First-principles data

| Compound | Space group | Case | expt. | Functional | Result |
|---|---|---|---|---|---|
| normal spinel Mg2TiO4 | Fd-3m | - | density = 3520 kg/m³ (cubic) | r2SCAN | mass per unit volume 3.62 g/cm^3; signed distance to the hull of all other phases (positive above) 0 meV/atom; E_coh 5.95 eV per atom |
| NaOH | Pnma | - | NaOH (P21/m): volume = 10.98 Å³/atom (diffraction) | r2SCAN | V/N 9.7 Å3/atom |
| Rb2LiFeF6 | No. 225 | element: Fe | - | PBEsol+U+V (U and V by linear response) | PBEsol+U+V band gap 4.06 eV |
| Ti2WB2C2 | P-6m2 | - | - | r2SCAN+rVV10 | net magnetic moment μ 0.00 μ_B/atom |
| Mg7Zr2S11 | No. 71 | - | - | PBEsol | V/N 19.4 Å3/atom |
| Ca6NiAl2 | No. 71 | - | - | r2SCAN | mass per unit volume 2.16 g/cm^3; signed distance to the hull of all other phases (positive above) 124 meV/atom; E_coh 2.81 eV per atom |
| SrGaSn2 | No. 129 | - | - | r2SCAN | mass per unit volume 5.64 g/cm^3; signed distance to the hull of all other phases (positive above) 127 meV/atom; E_coh 3.14 eV per atom; density of states at the Fermi energy 0.41 per eV per atom |
| CaLa2Au4Sn3 | P3m1 | - | - | r2SCAN | E_f -0.79 eV per atom |